CdSiAs2 in Pna21 (carriers: holes) was studied in HSE06, where its hole mass in HSE06, in the lightest direction equals 0.16 mₑ, its hole mass in HSE06, in the heaviest direction equals 0.95 mₑ, its assured density-of-states mass of the holes in HSE06 equals 0.43 mₑ, its complexity factor of the holes in HSE06 equals 1.3, its assured complexity factor of the holes in HSE06 equals 1.3 and its least vertical distance from the holes' band to the next, near its edge, in HSE06 equals 0.09 eV.
Within r²SCAN, Ag (metallic silver) in Im-3m is found to have a net magnetic moment of 0.00 μB/atom.
La2IrO6 in P2_12_12_1 was studied in HSE06, where its theoretical band gap equals 2.17 eV.
Within PBEsol, Cs2La3Th3Ge5Se7 in P1 is found to have a bulk modulus of 37 GPa.
Cs2FeO4 (caesium ferrate) in Pnma (element: O) was studied in r2SCAN+U, where its energy of a vacancy of O in a face equals 1.08 eV.
Within r2SCAN+rVV10, ZnGaGeAs3 in C222_1 is found to have a density of 5.36 g/cm³, an energy above competing phases of 4 meV/atom and a cohesive energy of 3.28 eV/atom.
Rb2Ba3Mo3Re2O20 in I4_1/a was studied in r²SCAN, where its volume equals 17.3 Å³/atom.
Ti2TaAu2N2 in R-3m was studied in r²SCAN, where its volume equals 13.2 Å³/atom.
Li2CdSnTe4 in I-42m was studied in r2SCAN+rVV10, where its formation energy equals -0.64 eV/atom.
LiZrNbN3 in Cmcm was studied in PBEsol, where its net magnetic moment equals 0.00 μB/atom.
Within r²SCAN, a (001)-oriented Ru4Zn2Si3 surface in I4/mmm (slab: large) is found to have an adsorption energy of CO by r2SCAN of -0.62 eV.
Within HSE06, Al3AsS3 in Pmm2 is found to have a theoretical band gap of 2.62 eV.
BeTe (beryllium telluride) in P4_2/mnm was studied in HSE06, where its theoretical least direct gap equals 2.90 eV and its theoretical band gap with spin-orbit coupling equals 2.32 eV. Experimentally, BeTe (F-43m) has a band gap of 2.8 eV. Experimentally, BeTe (zinc blende, F-43m) has a smallest direct gap of 4.1 eV (300 K, optical reflection).
Within r²SCAN, Zr2SnO2 in I4/mmm is found to have a density of 6.93 g/cm³, an energy above competing phases of 136 meV/atom, a cohesive energy of 6.41 eV/atom and a states at Fermi level of 0.43 per eV per atom.
manganese(II) metasilicate clinopyroxene was studied in r2SCAN+U, where its theoretical least direct gap equals 3.30 eV.
LiTcO2F4 in P-421m was studied in HSE06, where its theoretical band gap equals 4.18 eV.
C at the N position in BN (boron nitride) in P6_3mc was studied in the study of a defect (r2SCAN+rVV10, against HSE06's band edges), where its defect's formation energy in mid-gap, under the growth that favours it equals 0.04 eV.
Within r2SCAN+rVV10, Ti3Ag2ZnGa6 in P4/mmm is found to have a density of 7.58 g/cm³, an energy above competing phases of 59 meV/atom, a cohesive energy of 3.75 eV/atom and a states at Fermi level of 0.41 per eV per atom.
TiSn6O8 in F-43m was studied in HSE06, where its theoretical least direct gap equals 2.46 eV.
Within r²SCAN, Fe2P-type dimanganese phosphide is found to have a formation energy of -0.54 eV/atom.
Within r²SCAN, BaZr2CAs2 in P4/mmm is found to have a net magnetic moment of 0.00 μB/atom.
Within r²SCAN, the (10-12) surface of α-MnAs in P63/mmc is found to have a work function of 4.45 eV.
Cu2MoO4 in R-3 was studied in r2SCAN+U, where its volume equals 14.3 Å³/atom.
Within r²SCAN, NaMgAs in P4/nmm is found to have a volume of 22.9 Å³/atom. In experiments on it, the volume is 23.18 Å³/atom (diffraction).